LiH4WNS4 (I-4, #82) by G0W0+BSE => binding energy of the lowest direct exciton 1.150 eV, energy of the lowest bright exciton 3.091 eV, refractive index at 589 nm with excitons 2.196
BCl3 (P63/m), at 2 GPa by r²SCAN+D3(BJ) (remark: without LO-TO splitting) => top optical phonon 934 cm-1
ZrRuZn2 (P4/mmm, #123) by OFR2 => density of states within about 0.2 eV of the Fermi level 0.594 states/eV per atom, mean Fermi velocity 4.746 10⁵ m/s
Sb6S3Se2Te4 (Cm, #8) by rVV10 => lattice constant a 21.76 Å, lattice constant b 4.189 Å, lattice constant c 10.32 Å, density 5.466 g/cm³, mean distance to the nearest neighbour 2.865 Å, β of the conventional cell 105.1 °
Sc4AsS4 (I4/m, #87) by DFT (r2SCAN) => theoretical band gap 0.00 eV
LaScO2S (P4mm, #99) by TPSSh => theoretical smallest direct gap 4.407 eV
CsRbZn2Bi2 (P-3m1) by PET-OMat-S (machine-learned potential) => shear modulus (Hill average) 12.04 GPa, Young's modulus (Hill average) 29.57 GPa, elastic constant C11 50.89 GPa, elastic constant C12 16.34 GPa, elastic constant C13 4.24 GPa, elastic constant C33 25.54 GPa
K2GaCl5 (I4mm, #107) by r²SCAN+D3(BJ)-ATM => mean electron mass 0.63 m_e
CaScLiS3 (C2/m, #12) by GAM => hole mass (harmonic mean over directions) 0.687 m_e
Ta2W2MoN5 (P3m1, #156), +1.6% uniaxial strain along [0001] by DFT (r2SCAN) => volume 10.5 Å³/atom
Zr3MoRh2 (P4/mmm, #123) by DFT (PBEsol) => phonon-limited resistivity at 300 K 24.8 μΩ cm
K2Na2HgAs2 (R-3m, #166) by PBEsol+SOC => elastic constant C13 10.53 GPa, elastic constant C33 44.77 GPa, elastic constant C44 2.10 GPa, Poisson's ratio (Hill average) 0.362, longitudinal speed of sound in a polycrystal 2.735 km/s, transverse speed of sound in a polycrystal 1.274 km/s
Ag2GeSeTe2 (Cmc2_1, #36) by DFT (PBEsol) => bulk modulus 50 GPa
HfZrGeP (R3m, #160) by DFT (PBEsol) => elastic Debye temperature 276.8 K
Rb2Au2Se3S (Amm2, #38) by r²SCAN+rVV10 (remark: doubtful) => hole mass (harmonic mean over directions) 3.903 m_e
Zr3SiSe (Cmcm, #63), +2.4% biaxial strain in the (001) plane by DFT (r2SCAN) => longest distance from Zr to its first shell of neighbours 2.822 Å, strain normal to the (001) plane -2.284 %
Mg4ZnCd3Ga4 (P-43m) by DFT (r2SCAN) => theoretical band gap 0.00 eV
InGa2N2As (Imm2, #44), +1.5% biaxial strain in the (001) plane by MACE-MPA-0 (machine-learned potential) (remark: doubtful: it relaxed to a cell whose proportions differ from the given one's by over 8%) => energy relative to the unstrained cell 1.745 meV/atom, mean in-plane stress, positive in tension 1.136 GPa
Ag2CdTiSe2Te2 (Fmm2, #42) by DFT (PBEsol) => lowest optical phonon at the zone centre (negative if imaginary) 26.80 cm⁻¹
Al2BAs3 (I-4m2, #119) by rSCAN => theoretical smallest direct gap 1.154 eV
B2 PdCu (Pm-3m) by DFT (r2SCAN) => lattice constant a 2.980 Å, density 10.67 g/cm³, mean distance to the nearest neighbour 2.581 Å, mean distance from Pd to its 8 nearest neighbours 2.581 Å; vs experiment: a = 2.99 Å (CsCl type)
Cd4S2TeSe (I-4m2, #119) by DFT (PBEsol) (remark: doubtful: the cell and its end members may not have kept one structure) => energy of mixing from Cd2SSe and Cd2STe in the I41/amd structure 14.12 meV/atom
YSc2GaN4 (Pmm2, #25) by DFT (PBEsol) (remark: without LO-TO splitting) => top optical phonon 625 cm-1
AgIn5S8 (P-42m, #111) by mTASK => mean electron mass 0.32 m_e; vs experiment: AgIn5S8 (alloy, Fd-3m): electron mass = 0.2 m_e (fit to temperature-dependent Hall data)